formula  space group  system  theory  remark  result  observed
orthorhombic PuNi2Ga  #51  -  r2SCAN  -  maximum on-site magnetic moment 4.72 μ_B; magnetic polarization J 0.00 T; magnitude of the spin polarization at the Fermi level 0.00 %; energy of the lowest non-ferromagnetic order relative to the ferromagnetic state -13 meV per magnetic atom  -
Li3BaMnN3  R-3  -  r2SCAN  -  magnetic moment per atom 0.00 μB per atom  -
tetragonal AgMg2InTe4  #121  -  HSE06  -  computed E_g 2.03 eV  -
HgZnSe2  I-42d  -  r2SCAN  -  bulk modulus B_0 57 GPa  -
β-GaS  P63/mmc  -  G0W0@r²SCAN, before the exciton  -  computed G₀W₀ quasiparticle gap (excitonic effects neglected) 2.81 eV  -
Zr2CoP  P21/m  (100) surface  r²SCAN+rVV10  -  surface energy γ 2.00 J/m2  -
HfTaN3  Pnma  -  a search for surface states (r²SCAN)  -  computed energy depth to which empty surface states extend into the bandgap 0.00 eV; computed extent of occupied surface states into the band gap 0.00 eV; computed energy range of the band gap covered by surface states 0.00 eV  -
rhombohedral RbScO2  #166  -  r2SCAN  -  bulk modulus B_0 106 GPa  -
beta-Li3PO4  -  -  r2SCAN  -  formation enthalpy -2.59 eV atom⁻¹  formation enthalpy = -2096 kJ/mol, or -2.715 eV/atom (powder, 298.15 K, evaluated thermochemical data)
Y12Co6Si  Im-3  (100) surface  r2SCAN  -  surface energy γ 1.21 J/m2  -
γ-GaSe  #160  -  G0W0 with spin-orbit coupling  -  computed E_g 2.18 eV  band gap = 2.0 eV
α-PbO2-type GeO2  #60  -  r²SCAN+rVV10  -  magnetic moment per atom 0.00 μB per atom  -
rhombohedral KMg2Cd2As3  #166  (0001) face  r2SCAN  on (0001), N next to K, H to As  r2SCAN dissociative adsorption energy of NH3 (adjacent fragments) 1.15 eV  -
BaMgO2  P3121  interstitial H  derived from HSE06, and from the study of a defect (r²SCAN, against HSE06's band edges)  -  energy of formation of singly positively charged hydrogen with the Fermi energy at the hydrogen donor level 1.52 eV  -
orthorhombic ThFe5Al7  #44  (110) face  r2SCAN  -  surface energy γ 1.87 J/m2  -
rhombohedral TmGaTe2  #166  -  r²SCAN+rVV10  -  bulk modulus B_0 36 GPa  -